Computed values

PBE run on trigonal ordered Sn0.5Ge0.25Si0.25 (P3m1) (remark: doubtful) finished: elastic tensor component C44 = 25.41 GPa, ν (Hill average) = 0.238, empirically predicted hardness HV = 4.773 GPa, speed of sound (longitudinal, polycrystalline) = 4.345 km/s, S-wave velocity of the polycrystalline material = 2.547 km/s, Debye temperature (elastic) = 274.2 K
PET-OMat-S (machine-learned potential) run on rhombohedral GaInNAs (R3m) finished: elastic tensor component C44 = 25.48 GPa
PET-OMAD-S (machine-learned potential) run on tetragonal ordered Sn0.1Si0.9 (I-4m2) finished: elastic tensor component C44 = 49.99 GPa
MACE-MPA-0 (machine-learned potential) run on trigonal CdHg2Te3 (P3m1), constrained to the Hg2ZnTe3 lattice finished: elastic tensor component C44 = 9.99 GPa, ν (Hill average) = 0.384, speed of sound (longitudinal, polycrystalline) = 2.962 km/s, S-wave velocity of the polycrystalline material = 1.284 km/s, Debye temperature (elastic) = 132.6 K
MACE-MPA-0 (machine-learned potential) run on rhombohedral TlGdSeTe (R3m) finished: elastic tensor component C44 = 18.59 GPa, ν (Hill average) = 0.249, speed of sound (longitudinal, polycrystalline) = 2.748 km/s, S-wave velocity of the polycrystalline material = 1.588 km/s, Debye temperature (elastic) = 163.3 K
LDA run on t-Te (remark: doubtful) finished: elastic tensor component C44 = 50.97 GPa, ν (Hill average) = 0.240, speed of sound (longitudinal, polycrystalline) = 3.358 km/s, S-wave velocity of the polycrystalline material = 1.965 km/s, Debye temperature (elastic) = 206.7 K; vs lab value: C44 = 32.7 GPa (single crystal), Poisson's ratio = 0.33 (hexagonal), longitudinal speed of sound = 2610 m/s (hexagonal, 293 K), transverse speed of sound = 1.41 km/s (polycrystal, 98% dense, ultrasonic pulse-echo), Debye temperature = 153 K (trigonal)
MACE-MPA-0 (machine-learned potential) run on rhombohedral AlYSc3N5 (R3m) finished: elastic tensor component C44 = 130.4 GPa, ν (Hill average) = 0.221, speed of sound (longitudinal, polycrystalline) = 8.918 km/s, S-wave velocity of the polycrystalline material = 5.339 km/s, Debye temperature (elastic) = 778.3 K
SevenNet-0 (machine-learned potential) run on tetragonal Nb2CN (P4/mmm) finished: elastic tensor component C44 = 74.92 GPa, ν (Hill average) = 0.333, speed of sound (longitudinal, polycrystalline) = 7.707 km/s, S-wave velocity of the polycrystalline material = 3.860 km/s, Debye temperature (elastic) = 576.4 K
PET-OMat-S (machine-learned potential) run on hexagonal Nb5C6 (P63/mcm) finished: elastic tensor component C44 = 116.9 GPa, ν (Hill average) = 0.276, speed of sound (longitudinal, polycrystalline) = 7.769 km/s, S-wave velocity of the polycrystalline material = 4.322 km/s, Debye temperature (elastic) = 622.7 K
PET-OMat-S (machine-learned potential) run on rhombohedral ordered Zr1.5Hf1.5N4 (R-3m) finished: elastic tensor component C44 = 64.51 GPa, ν (Hill average) = 0.338, speed of sound (longitudinal, polycrystalline) = 6.052 km/s, S-wave velocity of the polycrystalline material = 2.993 km/s, Debye temperature (elastic) = 420.3 K
EAM (force field) run on hexagonal Co5Pd (P-6m2) finished: elastic tensor component C44 = 55.12 GPa
rigid-ion Morse (force field) run on tetragonal Ti2ZrSr3O9 (P4/mmm) finished: elastic tensor component C44 = 99.67 GPa
PET-OMat-S (machine-learned potential) run on hexagonal NiIrSi (P63/mmc) finished: elastic tensor component C44 = 100.1 GPa
MACE-MPA-0 (machine-learned potential) run on tetragonal Ag2YBaO5 (P4/mmm) finished: elastic tensor component C44 = 13.46 GPa, ν (Hill average) = 0.355, speed of sound (longitudinal, polycrystalline) = 4.390 km/s, S-wave velocity of the polycrystalline material = 2.083 km/s, Debye temperature (elastic) = 282.3 K
PET-MAD-S 1.6 (machine-learned potential) run on trigonal Nb4CN3 (P3m1) finished: elastic tensor component C44 = 39.04 GPa, ν (Hill average) = 0.451
Stillinger-Weber (force field) run on rhombohedral CdHgSeTe (R3m) finished: elastic tensor component C44 = 17.77 GPa, ν (Hill average) = 0.317, speed of sound (longitudinal, polycrystalline) = 3.226 km/s, S-wave velocity of the polycrystalline material = 1.671 km/s, Debye temperature (elastic) = 177.5 K
PET-OMAD-S (machine-learned potential) run on TiNbCSi (R3m) finished: elastic tensor component C44 = 41.20 GPa, ν (Hill average) = 0.340, speed of sound (longitudinal, polycrystalline) = 6.710 km/s, S-wave velocity of the polycrystalline material = 3.305 km/s, Debye temperature (elastic) = 466.7 K
MACE-MPA-0 (machine-learned potential) run on BaAl2TiO6 (P4/mmm) finished: elastic tensor component C44 = 64.65 GPa, ν (Hill average) = 0.295, speed of sound (longitudinal, polycrystalline) = 7.311 km/s, S-wave velocity of the polycrystalline material = 3.940 km/s, Debye temperature (elastic) = 595.1 K
PBE run on L12 PdAu3 (Pm-3m) finished: elastic tensor component C44 = 40.38 GPa, ν (Hill average) = 0.427, speed of sound (longitudinal, polycrystalline) = 3.209 km/s, S-wave velocity of the polycrystalline material = 1.146 km/s, Debye temperature (elastic) = 150.0 K
MACE-MPA-0 (machine-learned potential) run on 4H-Ge, input structure in space group P63/mmc finished: elastic tensor component C44 = 39.83 GPa, ν (Hill average) = 0.253, empirically predicted hardness HV = 6.801 GPa, speed of sound (longitudinal, polycrystalline) = 5.151 km/s, S-wave velocity of the polycrystalline material = 2.963 km/s, Debye temperature (elastic) = 342.0 K; vs lab value: Ge (Fd-3m): Knoop hardness = 750 kgf/mm², longitudinal speed of sound = 5.32 km/s, transverse speed of sound = 3.1 km/s (293 K); Ge (diamond, Fd-3m): Poisson's ratio = 0.27 (300 K); Ge (phase not stated): Debye temperature = 374 K (low-temperature value)
PET-OMat-S (machine-learned potential) run on TlGa2P3 (I-4m2) finished: elastic tensor component C44 = 47.94 GPa, ν (Hill average) = 0.256, speed of sound (longitudinal, polycrystalline) = 4.587 km/s, S-wave velocity of the polycrystalline material = 2.626 km/s, Debye temperature (elastic) = 304.7 K
MACE-MPA-0 (machine-learned potential) run on rhombohedral FeCu (R-3m) finished: elastic tensor component C44 = 45.22 GPa, ν (Hill average) = 0.341, speed of sound (longitudinal, polycrystalline) = 4.963 km/s, S-wave velocity of the polycrystalline material = 2.439 km/s, Debye temperature (elastic) = 356.7 K
Stillinger-Weber (force field) run on Zn7S2Se5 (R3m) finished: elastic tensor component C44 = 28.22 GPa, ν (Hill average) = 0.322, speed of sound (longitudinal, polycrystalline) = 4.789 km/s, S-wave velocity of the polycrystalline material = 2.453 km/s, Debye temperature (elastic) = 292.3 K
PBE run on wurtzite InN (P63mc) (remark: doubtful) finished: elastic tensor component C44 = 45.68 GPa, ν (Hill average) = 0.314, empirically predicted hardness HV = 7.794 GPa, speed of sound (longitudinal, polycrystalline) = 5.350 km/s, S-wave velocity of the polycrystalline material = 2.784 km/s, Debye temperature (elastic) = 367.6 K; vs lab value: Vickers hardness = 11.2 GPa, Debye temperature = 660 K (wurtzite, calorimetric, calorimetry); InN (P63mc): C44 = 55 GPa (film, grazing-incidence inelastic x-ray scattering)
SevenNet-l3i5 (machine-learned potential) run on hexagonal Co2Sc2N3Cl3 (P-6m2) (remark: not the ground state) finished: elastic tensor component C44 = 7.26 GPa
MACE-MPA-0 (machine-learned potential) run on rhombohedral In4P2NSb (R3m) finished: elastic tensor component C44 = 17.08 GPa, ν (Hill average) = 0.358, empirically predicted hardness HV = 2.904 GPa, speed of sound (longitudinal, polycrystalline) = 4.057 km/s, S-wave velocity of the polycrystalline material = 1.906 km/s, Debye temperature (elastic) = 216.3 K
MACE-MPA-0 (machine-learned potential) run on tetragonal WHfC2 (P4/mmm) finished: elastic tensor component C44 = 163.7 GPa, ν (Hill average) = 0.258, speed of sound (longitudinal, polycrystalline) = 6.525 km/s, S-wave velocity of the polycrystalline material = 3.725 km/s, Debye temperature (elastic) = 548.5 K
MACE-MPA-0 (machine-learned potential) run on tetragonal CuGdSrO4 (I4mm) finished: elastic tensor component C44 = 67.57 GPa
GFN1-xTB (tight binding) run on trigonal Al2Ga4P3As3 (P3m1) finished: elastic tensor component C44 = 23.87 GPa, ν (Hill average) = 0.272, empirically predicted hardness HV = 4.754 GPa, speed of sound (longitudinal, polycrystalline) = 5.029 km/s, S-wave velocity of the polycrystalline material = 2.813 km/s, Debye temperature (elastic) = 329.6 K
MACE-MPA-0 (machine-learned potential) run on tetragonal SnBaO2Te (P4/mmm) finished: elastic tensor component C44 = 6.46 GPa, ν (Hill average) = 0.332, speed of sound (longitudinal, polycrystalline) = 3.946 km/s, S-wave velocity of the polycrystalline material = 1.979 km/s, Debye temperature (elastic) = 230.0 K
PET-MAD-S 1.6 (machine-learned potential) run on rhombohedral ordered GeS1.75Se0.25 (R3m) finished: elastic tensor component C44 = 27.49 GPa, ν (Hill average) = 0.269, speed of sound (longitudinal, polycrystalline) = 4.916 km/s, S-wave velocity of the polycrystalline material = 2.765 km/s, Debye temperature (elastic) = 338.0 K
PET-MAD-S 1.6 (machine-learned potential) run on hexagonal MoTi2C2Si (P63mc) finished: elastic tensor component C44 = 155.0 GPa